{"formula": "ruthenium cobalt nickel germanide RuCoNiGe6", "sg": "P3m1, No. 156", "xc": "SevenNet-l3i5 (machine-learned potential)", "Hill shear modulus [GPa]": 8.82, "E_Hill [GPa]": 25.84, "elastic stiffness c11 [GPa]": 130.4, "elastic stiffness c12 [GPa]": 112.9, "elastic stiffness c13 [GPa]": 110.8, "elastic stiffness c33 [GPa]": 150.2}
{"formula": "CoCuAl", "sg": "Imma", "xc": "EAM (force field)", "Hill shear modulus [GPa]": 46.27, "E_Hill [GPa]": 123.0, "Hill-averaged Poisson ratio": 0.330, "isotropic aggregate VP [km s⁻¹]": 5.500, "transverse acoustic velocity vT in polycrystalline form [km s⁻¹]": 2.773, "θD from the mean sound velocity [K]": 386.4}
{"formula": "In2Al2O3S3", "sg": "R3, No. 146", "xc": "MACE-MPA-0 (machine-learned potential)", "Hill shear modulus [GPa]": 19.16, "E_Hill [GPa]": 53.55, "elastic stiffness c11 [GPa]": 158.9, "elastic stiffness c12 [GPa]": 127.7, "elastic stiffness c13 [GPa]": 36.06, "elastic stiffness c33 [GPa]": 113.5}
{"formula": "zinc-blende gallium arsenide", "sg": "F-43m, No. 216", "expt.": "shear modulus = 46.6 GPa, Young's modulus = 118 GPa, C11 = 118.8 GPa (single crystal, 300 K), C12 = 53.76 GPa (300 K), C44 = 59.4 GPa (zincblende, single crystal, pure), Poisson's ratio = 0.24", "xc": "GFN1-xTB (tight binding)", "Hill shear modulus [GPa]": 29.78, "E_Hill [GPa]": 75.84, "elastic stiffness c11 [GPa]": 83.79, "elastic stiffness c12 [GPa]": 41.77, "elastic stiffness c44 [GPa]": 37.62, "Hill-averaged Poisson ratio": 0.273}
{"formula": "ordered W0.375Mo0.625N", "sg": "P-3m1, No. 164", "xc": "PET-OMAD-S (machine-learned potential)", "Hill shear modulus [GPa]": 195.1, "E_Hill [GPa]": 494.7, "elastic stiffness c11 [GPa]": 564.9, "elastic stiffness c12 [GPa]": 224.6, "elastic stiffness c13 [GPa]": 237.8, "elastic stiffness c33 [GPa]": 678.4}
{"formula": "CeB6", "sg": "Pm-3m", "expt.": "C11 = 472 GPa (experiment of Nakamura et al. 1994), C12 = 16 GPa (single crystal, 200 K, ultrasonic), C44 = 81 GPa (single crystal, 200 K, ultrasonic), ordered moment = 0.7 μB (CaB6 type, for Ce, 1.3 K)", "xc": "r2SCAN", "Hill shear modulus [GPa]": 130.4, "E_Hill [GPa]": 314.2, "elastic stiffness c11 [GPa]": 504.1, "elastic stiffness c12 [GPa]": 13.94, "elastic stiffness c44 [GPa]": 83.08, "highest spin magnetic moment among all atomic sites [μ_B]": 0.748}
{"formula": "ordered Ga0.2Al0.8As", "sg": "R3m, No. 160", "xc": "GFN1-xTB (tight binding)", "Hill shear modulus [GPa]": 28.25, "E_Hill [GPa]": 73.93, "Hill-averaged Poisson ratio": 0.308, "HV (empirical estimate) [GPa]": 4.266, "isotropic aggregate VP [km s⁻¹]": 4.962, "transverse acoustic velocity vT in polycrystalline form [km s⁻¹]": 2.612}
{"formula": "ordered CdS0.5Se0.25Te0.25", "sg": "P3m1, No. 156", "xc": "PET-OMat-S (machine-learned potential)", "Hill shear modulus [GPa]": 14.93, "E_Hill [GPa]": 40.33, "elastic stiffness c11 [GPa]": 65.74, "elastic stiffness c12 [GPa]": 36.36, "elastic stiffness c13 [GPa]": 31.04, "elastic stiffness c33 [GPa]": 75.61}
{"formula": "titanium aluminum nitride Ti4AlN5", "sg": "R-3m, No. 166", "xc": "SevenNet-l3i5 (machine-learned potential)", "Hill shear modulus [GPa]": 142.6, "E_Hill [GPa]": 366.4, "elastic stiffness c11 [GPa]": 471.5, "elastic stiffness c12 [GPa]": 191.5, "elastic stiffness c13 [GPa]": 184.8, "elastic stiffness c33 [GPa]": 495.0}
{"formula": "NaSnSb", "sg": "P4/nmm", "xc": "PBE", "Hill shear modulus [GPa]": 2.54, "E_Hill [GPa]": 7.35, "elastic stiffness c11 [GPa]": 34.29, "elastic stiffness c12 [GPa]": 20.25, "elastic stiffness c13 [GPa]": 18.25, "elastic stiffness c33 [GPa]": 31.23}
{"formula": "ordered Zr0.5Ti0.5SSe", "sg": "P3m1, No. 156", "xc": "SevenNet-0+D3(BJ) (machine-learned potential)", "Hill shear modulus [GPa]": 19.98, "E_Hill [GPa]": 52.30, "elastic stiffness c11 [GPa]": 114.6, "elastic stiffness c12 [GPa]": 38.06, "elastic stiffness c13 [GPa]": 22.63, "elastic stiffness c33 [GPa]": 51.27}
{"formula": "wurtzite indium nitride", "sg": "P63mc, No. 186", "expt.": "C12 = 104 GPa (298 K); InN (P63mc): C11 = 225 GPa (film, grazing-incidence inelastic x-ray scattering), C13 = 108 GPa (film, grazing-incidence inelastic x-ray scattering), C33 = 265 GPa (film, grazing-incidence inelastic x-ray scattering)", "xc": "GFN1-xTB (tight binding)", "Hill shear modulus [GPa]": 28.57, "E_Hill [GPa]": 76.25, "elastic stiffness c11 [GPa]": 118.8, "elastic stiffness c12 [GPa]": 56.97, "elastic stiffness c13 [GPa]": 52.35, "elastic stiffness c33 [GPa]": 131.0}
{"formula": "CuAu-ordered Ga0.5Al0.5N", "sg": "P-4m2, No. 115", "xc": "PET-MAD-S 1.6 (machine-learned potential)", "Hill shear modulus [GPa]": 121.4, "E_Hill [GPa]": 302.5, "elastic stiffness c11 [GPa]": 400.1, "elastic stiffness c12 [GPa]": 43.21, "elastic stiffness c13 [GPa]": 151.5, "elastic stiffness c33 [GPa]": 291.4}
{"formula": "elpasolite Rb2NaCrF6", "xc": "SevenNet-l3i5 (machine-learned potential)", "Hill shear modulus [GPa]": 21.92, "E_Hill [GPa]": 55.10, "elastic stiffness c11 [GPa]": 67.98, "elastic stiffness c12 [GPa]": 22.66, "elastic stiffness c44 [GPa]": 21.44}
{"formula": "AuCu3-type YSn3", "sg": "Pm-3m, No. 221", "case": "on the lattice of YIn3", "xc": "MACE-MPA-0 (machine-learned potential)", "Hill shear modulus [GPa]": 19.24, "E_Hill [GPa]": 53.49, "elastic stiffness c11 [GPa]": 92.30, "elastic stiffness c12 [GPa]": 75.30, "elastic stiffness c44 [GPa]": 32.95, "Hill-averaged Poisson ratio": 0.390}
{"formula": "silicon phosphide", "sg": "C2/m, No. 12", "xc": "rVV10", "Hill shear modulus [GPa]": 25.63, "E_Hill [GPa]": 62.57}
{"formula": "cubic zinc telluride", "expt.": "shear modulus = 23.5 GPa, Young's modulus = 60 GPa (polycrystal, 298 K), C11 = 71.3 GPa (300 K), C12 = 40.78 GPa (cubic, single crystal, 298 K, constant E), C44 = 30.8 GPa (cubic)", "xc": "LDA", "Hill shear modulus [GPa]": 26.85, "E_Hill [GPa]": 69.47, "elastic stiffness c11 [GPa]": 79.28, "elastic stiffness c12 [GPa]": 44.57, "elastic stiffness c44 [GPa]": 35.98}
{"formula": "silicon disulfide", "sg": "Pa-3, No. 205", "xc": "PBE+D3(BJ)", "Hill shear modulus [GPa]": 62.50, "E_Hill [GPa]": 158.1, "relative energy E_rel (reference: I-42d structure) [meV per atom]": 379.5}
{"formula": "Hf2VO6", "sg": "P-3m1", "xc": "PET-OMat-S (machine-learned potential)", "Hill shear modulus [GPa]": 114.5, "E_Hill [GPa]": 297.4, "elastic stiffness c11 [GPa]": 395.5, "elastic stiffness c12 [GPa]": 149.8, "elastic stiffness c13 [GPa]": 198.0, "elastic stiffness c33 [GPa]": 327.4}
{"formula": "LiTiC2O6", "sg": "R32, No. 155", "xc": "PET-OMat-S (machine-learned potential)", "Hill shear modulus [GPa]": 26.86, "E_Hill [GPa]": 70.94, "elastic stiffness c11 [GPa]": 150.8, "elastic stiffness c12 [GPa]": 42.70, "elastic stiffness c13 [GPa]": 22.37, "elastic stiffness c33 [GPa]": 123.5}
{"formula": "hafnium tungsten oxide Hf3WO8", "sg": "Amm2, No. 38", "xc": "PET-OMat-S (machine-learned potential)", "Hill shear modulus [GPa]": 101.4, "E_Hill [GPa]": 256.0, "Hill-averaged Poisson ratio": 0.262, "isotropic aggregate VP [km s⁻¹]": 5.435, "transverse acoustic velocity vT in polycrystalline form [km s⁻¹]": 3.086, "θD from the mean sound velocity [K]": 459.1}
{"formula": "copper(II) selenide", "sg": "F-43m, No. 216", "xc": "PET-MAD-S 1.6 (machine-learned potential)", "Hill shear modulus [GPa]": 16.91, "E_Hill [GPa]": 47.42, "elastic stiffness c11 [GPa]": 96.47, "elastic stiffness c12 [GPa]": 73.26, "elastic stiffness c44 [GPa]": 21.75, "Hill-averaged Poisson ratio": 0.402}
{"formula": "InGaPAs", "sg": "Pmm2", "xc": "PBE", "Hill shear modulus [GPa]": 34.67, "E_Hill [GPa]": 86.97}
{"formula": "lithium yttrium bismuth sulfide Li2YBiS4", "sg": "C2/m, No. 12", "xc": "SevenNet-l3i5+D3(BJ) (machine-learned potential)", "Hill shear modulus [GPa]": 26.98, "E_Hill [GPa]": 68.85, "Hill-averaged Poisson ratio": 0.276, "isotropic aggregate VP [km s⁻¹]": 4.373, "transverse acoustic velocity vT in polycrystalline form [km s⁻¹]": 2.433, "θD from the mean sound velocity [K]": 297.0}